{"compound": "Hf₂ZrPb₃", "space_group": "Cmmm", "method": "DFT-PBEsol", "volume per atom [Å^3/atom]": 23}
{"compound": "vacancy-ordered double perovskite Cs₂HfBr₆", "system": "starting from the Fm-3m structure", "method": "DFT-PBEsol", "volume per atom [Å^3/atom]": 35}
{"compound": "Sn5SSe3Te", "space_group": "R3m", "method": "DFT-PBEsol", "volume per atom [Å^3/atom]": 27}
{"compound": "Cd₃ZnS₂Te₂", "space_group": "R3m", "method": "DFT-PBEsol", "volume per atom [Å^3/atom]": 28}
{"compound": "Ta2Mo4C3N3", "space_group": "P3m1", "method": "vdW-DF-cx", "volume per atom [Å^3/atom]": 10}
{"compound": "GaNbO₄", "space_group": "C2/m", "system": "biaxially strained by -0.75% in the (001) plane", "method": "DFT-r2SCAN", "volume per atom [Å^3/atom]": 12, "observed": "unstrained GaNbO4 (C2): volume = 12.59 Å³/atom (diffraction)"}
{"compound": "MgZnO2", "space_group": "I41/amd", "system": "-1.5% biaxial strain in the (001) plane", "method": "DFT-r2SCAN", "volume per atom [Å^3/atom]": 9}
{"compound": "B19 MoRh", "system": "+1.2% [010] uniaxial strain", "method": "DFT-HSE06", "volume per atom [Å^3/atom]": 14}
{"compound": "In₅P₂Sb₃", "space_group": "Imm2", "method": "DFT-r2SCAN", "volume per atom [Å^3/atom]": 31}
{"compound": "Ba₂InPO₆", "space_group": "Fm3̄m", "method": "PET-OMat-S (machine-learned potential)", "volume per atom [Å^3/atom]": 13}
{"compound": "Ca₂ThS₄", "space_group": "Cmmm", "system": "-4.5% [001] uniaxial strain", "method": "r2SCAN+D3(BJ)-ATM", "volume per atom [Å^3/atom]": 26}
{"compound": "BaScSiF", "space_group": "P4/nmm", "method": "DFT-HSE06", "volume per atom [Å^3/atom]": 25}
{"compound": "Cr₃W₅", "space_group": "Im3̄m", "method": "PET-OMat-S (machine-learned potential)", "volume per atom [Å^3/atom]": 15}
{"compound": "InAlP₂", "space_group": "P4̄m2", "system": "biaxially strained by +3% in the (100) plane", "method": "DFT-PBEsol", "volume per atom [Å^3/atom]": 24}
{"compound": "Ac₄N₂O₂BrCl", "space_group": "C222", "method": "DFT (LDA)", "volume per atom [Å^3/atom]": 23}
{"compound": "HfZr₅C", "space_group": "Cm", "method": "DFT-r2SCAN", "volume per atom [Å^3/atom]": 21}
{"compound": "Al₂SnGeSe₃S", "space_group": "Cm", "method": "DFT (LDA)", "volume per atom [Å^3/atom]": 23}
{"compound": "NbTe₂Br₂", "space_group": "P1̄", "system": "biaxially strained by +1.5% in the (001) plane", "method": "rVV10", "volume per atom [Å^3/atom]": 31}
{"compound": "LaRh2Zn2B", "space_group": "P4/mmm", "method": "DFT-r2SCAN", "volume per atom [Å^3/atom]": 16}
{"compound": "HfPdAgAl", "space_group": "F4̄3m", "method": "HISS", "volume per atom [Å^3/atom]": 17}
{"compound": "BiTeBr", "space_group": "P2₁/m", "method": "rVV10", "remark": "doubtful: it relaxed to a cell whose proportions differ from the given one's by over 8%", "volume per atom [Å^3/atom]": 37}
{"compound": "Ca2CuO3", "space_group": "Immm", "method": "DFT-HSE06", "volume per atom [Å^3/atom]": 12, "observed": "volume = 12.56 Å³/atom (diffraction)"}
{"compound": "SiGe", "space_group": "P3m1", "system": "P = 4.5 GPa", "method": "PET-OMAD-S (machine-learned potential)", "volume per atom [Å^3/atom]": 20}
{"compound": "Ga₄SbPBi₂", "space_group": "I4̄", "method": "DFT-HSE06", "volume per atom [Å^3/atom]": 28}
{"compound": "CoFeSb", "space_group": "P4/nmm", "method": "r2SCAN+rVV10", "volume per atom [Å^3/atom]": 16}
{"compound": "Nb₄MoSi", "space_group": "Cmmm", "method": "vdW-DF3-opt1", "volume per atom [Å^3/atom]": 16}
{"compound": "CuIn₃Sb₂Te₂", "space_group": "P4̄m2", "method": "rev-vdW-DF2", "volume per atom [Å^3/atom]": 34}
{"compound": "Mg₄IrCu", "space_group": "I422", "system": "P = 5 GPa", "method": "vdW-DF3-opt2", "volume per atom [Å^3/atom]": 17}
{"compound": "BaAsH", "space_group": "P2₁/m", "method": "PET-OMat-S (machine-learned potential)", "volume per atom [Å^3/atom]": 27}
{"compound": "Sc₂ZnHfO₆", "space_group": "R3", "method": "LDA+U", "volume per atom [Å^3/atom]": 11}
{"compound": "Hg₆ZnS₂Se₅", "space_group": "R3m", "method": "DFT-r2SCAN", "volume per atom [Å^3/atom]": 28}
{"compound": "Ga2S2Te", "space_group": "I41md", "system": "+1.5% biaxial strain in the (110) plane", "method": "DFT-PBEsol", "volume per atom [Å^3/atom]": 26}